Within optB86b-vdW, Sm4GaSbS9 in Aea2 is found to have a volume of 22.6 Å³ per atom. In experiments on it, the volume is 22.52 Å³/atom (293 K, diffraction).
manganese(II) aluminate spinel in Fd-3m was studied in r2SCAN+rVV10, where its elastic constant C33 equals 280 GPa, its elastic constant C44 equals 104 GPa and its elastic constant C66 equals 104 GPa. When it is measured, the C44 is 124.9 GPa (single crystal, Brillouin scattering).
rutile-type zinc(II) fluoride was studied in DFT (LDA), where its highest phonon at Γ with LO-TO splitting equals 534 cm⁻¹.
strontium zirconium trioxide in Pnma (at the r²SCAN equilibrium geometry) was studied in CAM-B3LYP, where its calculated band gap equals 8.56 eV.
Within PBE+D3, α′-NaV2O5 is found to have a spin moment of V of 0.30 μB.
iridium disulphide in Pnma was studied in RPBE, where its formation energy equals -0.30 eV per atom. Experimentally, it has a formation enthalpy of -138 kJ/mol.
cubic trivanadium silicide was studied in B3LYP, where its net magnetic moment equals 0.09 μB per atom.
Within vdW-DF3-opt2, K3Cu3Th2S7 in Cmcm is found to have a lattice constant a of 4.032 Å, a lattice constant b of 13.941 Å and a lattice constant c of 24.537 Å.
Within hybrid DFT (HSE06), Cs2AgBiCl6 double perovskite in Fm-3m is found to have a calculated band gap of 2.95 eV. As measured, Cs2AgBiCl6 (Fm-3m) has a band gap of 2.77 eV (elpasolite (double perovskite), powder, indirect).
Within DFT (r2SCAN), Co2MnSn in Fm-3m is found to have a volume of 13.2 Å³ per atom. Experimentally, it has a volume of 13.57 Å³/atom (diffraction).
α-diiron trioxide was studied in hybrid DFT (HSE06), where its lattice constant a equals 5.028 Å and its lattice constant c equals 13.750 Å. As measured, Fe2O3 (R-3c) has a = 5.035 Å (hematite, powder, natural sample, XRD Rietveld refinement).
AgBiP2Se6 in R-3 was studied in rVV10, where its formation energy equals -0.15 eV per atom.
SmRh2 in Fd-3m was studied in r2SCAN+D3 (remark: 4f moments left out), where its net magnetic moment equals 0.00 μB per atom. In the lab, it shows a saturation moment per atom of 0.177 μB (cubic Laves).
Within DFT (LDA), BaYb2CuO5 in Pnma is found to have a net magnetic moment of 0.13 μB per atom.
Within rVV10, Al2SiO4(OH)2 in Pnma is found to have a volume of 8.4 Å³ per atom.
lillianite Pb3Bi2S6 was studied in vdW-DF3-opt2, where its elastic constant C33 equals 92.8 GPa, its elastic constant C44 equals 5.2 GPa and its elastic constant C66 equals 39.6 GPa.
YSAG (yttrium scandium aluminium garnet) was studied in vdW-DF-cx, where its lattice constant a equals 12.317 Å. In the lab, Y3Sc2Al3O12 (Ia-3d) shows a = 12.324 Å.
wolframite-type zinc tungsten oxide was studied in optB88-vdW (remark: without LO-TO splitting), where its highest zone-center phonon frequency equals 871 cm⁻¹. Measurements on it find a highest zone-centre phonon of 906 cm⁻¹ (Raman spectroscopy).
wulfenite (lead molybdenum oxide) was studied in DFT (r2SCAN), where its cohesive energy equals 5.28 eV per atom.
Within rVV10, szomolnokite (FeSO4·H2O) in C2/c (remark: in its own antiferromagnetic order) is found to have a net magnetic moment of 0.00 μB per atom.
Within hybrid DFT (HSE06), tetragonal lead(II) titanate is found to have a calculated least direct gap of 3.96 eV.
Within vdW-DF3-opt2, Ta5Ge3 in I4/mcm is found to have a formation energy of -0.37 eV per atom.
Cd4As2I3 in Pa-3 was studied in PBE0, where its volume equals 31.7 Å³ per atom. Experimentally, it has a volume of 30.46 Å³/atom (diffraction).
NbAu2 in P6/mmm was studied in PET-MAD (a learned potential that was trained on r2SCAN), at its own relaxed structure and not DFT's, where its formation energy equals -0.14 eV per atom.
Within HSEsol, B2 YRh is found to have a volume of 19.2 Å³ per atom. Experimentally, it has a volume of 19.77 Å³/atom (diffraction).
Within RPBE, scheelite strontium tungsten oxide in I41/a is found to have a formation energy of -2.56 eV per atom. Experiment gives it a formation enthalpy of -1639 kJ/mol (298 K, Barin's thermochemical tables).
hexagonal close-packed lutecium was studied in r2SCAN+D3, where its longitudinal speed of sound equals 3.13 km/s, its transverse speed of sound equals 1.92 km/s and its Debye temperature equals 206 K. As measured, it has a longitudinal speed of sound of 2.765 km/s (293 K), a transverse speed of sound of 1.574 km/s (293 K) and a Debye temperature of 183 K (calorimetric, limit T to 0 K).
zinc-blende AlAs in F-43m was studied in r2SCAN+rVV10, where its elastic constant C33 equals 118 GPa, its elastic constant C44 equals 58.2 GPa and its elastic constant C66 equals 58.2 GPa. In the lab, it shows a C44 of 57.2 GPa (zinc blende, 300 K).
Nb2CAs MAX phase in P63/mmc was studied in vdW-DF2 (remark: the same as without the splitting, since it is a metal in vdW-DF2), where its highest phonon at Γ with LO-TO splitting equals 534 cm⁻¹.
Within hybrid DFT (HSE06), ZrSnS3 in Pnma is found to have a lattice constant a of 9.526 Å, a lattice constant b of 3.730 Å and a lattice constant c of 14.273 Å. Experimentally, ZrSnS3 (Pnma) has a = 9.188, b = 3.717, c = 13.839 Å (diffraction, on the paper's own axes).
Within r2SCAN+D4, lithium iodide in Fm-3m is found to have an elastic constant C33 of 38.2 GPa, an elastic constant C44 of 16.2 GPa and an elastic constant C66 of 16.2 GPa. As measured, LiI (Fm-3m) has a C44 of 13.5 GPa (rock salt, single crystal).
LiBaB9O15 in R-3c was studied in RPBE, where its formation energy equals -2.42 eV per atom.